{"compound": "rock salt PbSe", "space_group": "Fm-3m", "system": "substitutional La on the Pb site (La(Pb)), at the defect's most favorable μ limit", "method": "r2SCAN+rVV10 with HSE06 band edges", "remark": "further charges may be stable", "formation energy with the Fermi level at midgap [eV]": -0.30}
{"compound": "HfZrO4", "space_group": "Pc", "system": "O–F complex (O(i)–F(O)), alloy in an ordered configuration", "method": "PBE0", "remark": "the host may rearrange around F_O–O_i(+1)", "Eb (isolated defects minus complex) for F(O)⁺¹ + O(i)⁰ -> (F(O)–O(i))⁺¹ [eV]": 0.13}
{"compound": "Zn2Te3O8", "space_group": "C2/c", "system": "(111) surface, ending in Te over ZnO3, from the bulk band edges", "method": "HSE06", "ionization potential [eV]": 7.03}
{"compound": "YCoAl2", "space_group": "Cmcm", "system": "(001) facet, top layer Al, then YCo", "method": "r²SCAN", "mean in-plane tensile surface stress [N/m]": 1.3}
{"compound": "monoclinic Ga2O3", "system": "O–F complex (O(i)–F(O))", "method": "r²SCAN", "remark": "the host may rearrange around F_O–O_i(+2)", "Eb (isolated defects minus complex) for F(O)⁺¹ + O(i)⁺¹ -> (F(O)–O(i))⁺² [eV]": -0.19}
{"compound": "Ta6S", "space_group": "C2/c", "system": "(20-1) facet, top layer 2 Ta, then 2 Ta and Ta", "method": "r²SCAN", "surface formation energy [J/m2]": 2.49}
{"compound": "BaPt2Ga2", "space_group": "P2_1/c", "system": "(001) facet, top layer half a plane of Ba, then Pt", "method": "r²SCAN", "Ba surface-atom displacement along the outward normal, referenced to the slab center [angstrom]": -0.21}
{"compound": "ZrFe2Si2", "space_group": "I4/mmm", "system": "(101) facet, top layer Si, then Fe", "method": "r²SCAN", "surface formation energy [J/m2]": 2.25}
{"compound": "β-Si3N4", "space_group": "P63/m", "system": "Hf on Si's site", "method": "HSE06", "remark": "some electrons of Hf_Si(-2) may be the host's own", "(-1/-2) defect level above the top of the valence band [eV]": 5.06, "(-1/-2) defect level below the bottom of the conduction band [eV]": 0.72}
{"compound": "Ba2ZrTiO6", "space_group": "Fm-3m", "system": "Nb on Ti's site", "method": "r2SCAN with HSE06 band edges", "remark": "further charges may be stable", "no. of unpaired electrons for defect charge +1": 0.00, "no. of unpaired electrons for defect charge 0": 1}
{"compound": "CaBi6V4O20", "space_group": "P-1", "system": "vanadium vacancy defect (Va(V)), Wyckoff position 2i (0.06, 0.27, 0.76)", "method": "r2SCAN with HSE06 band edges", "no. of unpaired electrons for defect charge +3": 0.00, "no. of unpaired electrons for defect charge +2": 1, "no. of unpaired electrons for defect charge +1": 0.00, "no. of unpaired electrons for defect charge -1": 2, "no. of unpaired electrons for defect charge -5": 0.00}
{"compound": "ZrAl3-type MgPd3", "system": "(101) facet, top layer Pd, then Mg, Pd and Pd and, on the other side, top layer Mg, then Pd and Pd", "method": "r²SCAN", "average surface energy of the two slab faces [J/m2]": 1.67, "mean direction-averaged surface stress (tensile positive) [N/m]": 1.5}
{"compound": "Hf3ZrSe8", "space_group": "R-3m", "method": "r2SCAN+rVV10", "electron affinity of the monolayer [eV]": 5.04, "layer thickness between outermost atomic planes [angstrom]": 3.12, "strain ε of the layer when freed from the bulk [%]": 0.0, "interlayer spacing in the crystal [angstrom]": 6.36, "minimum interlayer atom–atom distance [angstrom]": 3.89}
{"compound": "shandite-type Rh3In2S2", "system": "(10-11) facet, top layer half a plane of RhIn, then S", "method": "r²SCAN", "workfunction [eV]": 4.47}
{"compound": "tetragonal YOF", "method": "r²SCAN", "E_f [eV per atom]": -4.19, "experiment": "YOF (R-3m): formation enthalpy = -1235 kJ/mol (powder, 298 K, oxide melt drop solution calorimetry)"}
{"compound": "Zr5ZnSb3", "space_group": "P6_3/mcm", "system": "(0001) facet, top layer Zr (out of Zr2Zn), then Zr3Sb3", "method": "r²SCAN", "workfunction [eV]": 3.18}